Simulation summary

Calculations on Zr₂N₂Te (space group P6₃/mmc) (+1% (0001) biaxial strain) with r2SCAN yield an a-axis length of 3.742 Å, a unit-cell edge length c of 13.98 Å, a volumetric mass density of 6.623 g cm⁻³, a mean nearest-neighbor separation of 2.335 Å, a min. N–1NN distance of 2.143 Å and a maximum distance from N to its first-shell neighbors of 2.196 Å.
With PBEsol, we obtain for rutile GeO2 (space group P42/mnm) a volume of 9.4 Å3/atom. As measured, it has a volume of 9.23 Å³/atom (diffraction).
Calculations on CsAgSnCl₆ (space group P312) ([112̄0], [11̄00] shear strain component = +6.75%) with G0W0+BSE yield an EB of the lowest-lying direct exciton of 1.517 eV and a refractive index n at 589 nm with electron-hole interaction of 1.665.
Calculations on rock-salt GaN (space group Fm3̄m) (-1% (111) biaxial strain) with WC yield a calculated lowest direct band-gap energy E_dir of 3.038 eV. When unstrained GaN (wurtzite, P63mc) is measured, the band gap is 3.39 eV (298 K).
Calculations on Rb₂TiCl₂Br₄ (space group C2/m) with PBEsol (remark: doubtful) yield an electron band mass of 2.09 m₀.
With r2SCAN+D3(BJ), we obtain for Sr₂Ca₄P₃At₃ (space group C2/m) a direction-averaged optical dielectric constant of 5.600 and an isotropically averaged refractive index n(λ → ∞) of 2.366.
Calculations on Ta₂Nb₂Pt (space group Cm) with PBEsol yield a bulk modulus B of 219 GPa.
Calculations on B₂ClBr₅ (space group Pm) with AM05 (remark: doubtful: it includes the strain energy of another functional's geometry) yield a formation energy of -0.62 eV per atom.
With EV93, we obtain for FrCs₃Br₄Cl₄ (space group Amm2) (remark: doubtful) a harmonic average of the effective mass of holes over crystal directions of 1.299 m₀.
With r2SCAN, we obtain for wurtzite ZnTe (space group P63mc) (+0.75% biaxial strain in the (10-10) plane) a softest optical mode frequency at q = 0 (negative if unstable) of 43.31 cm^-1, a Tr(κL)/3 at room temperature of 15.42 W/(m K), a 300 K lattice thermal conductivity (LTC) transverse to the c axis of 15.43 W/(m K), a lattice thermal conductivity parallel to c (300 K) of 15.39 W/(m K) and a mean phonon thermal conductivity κph at room temperature, excluding phonon-isotope scattering of 15.99 W/(m K). When unstrained ZnTe (F-43m) is measured, the thermal conductivity is 0.18 W/(cm K) (300 K, lattice part) and the thermal conductivity is 18 W/(m K) (300 K). When unstrained ZnTe (cubic, F-43m) is measured, the thermal conductivity is 0.18 W/(cm K) (300 K).
Calculations on BeCu₂SnSe₃S (space group P1) with PBEsol+D3(BJ) (remark: doubtful: the gap is so narrow that the bands may be inverted) yield a harmonic average of the effective mass of holes over crystal directions of 0.209 m₀.
With PET-OMat-S (machine-learned potential), we obtain for Cu₂HgTiS₄ (space group I4̄2m) a formation energy of -0.58 eV per atom.
Calculations on LaPdP (space group F4̄3m) with r2SCAN yield a formation energy of -1.13 eV per atom.
With PBEsol, we obtain for Pd₃MgCu₂ (space group P3̄m1) a room-temperature resistivity of 3.3 μΩ-cm.
With PBEsol, we obtain for FePtCu2 (space group P4mm) (on the lattice of FeNiCu2) (remark: without LO-TO splitting) a top zone-centre optical mode of 329 cm^-1.
Calculations on Nb₂NiAl₈ (space group P4/mmm) with HSE06 yield a bulk modulus B of 130 GPa.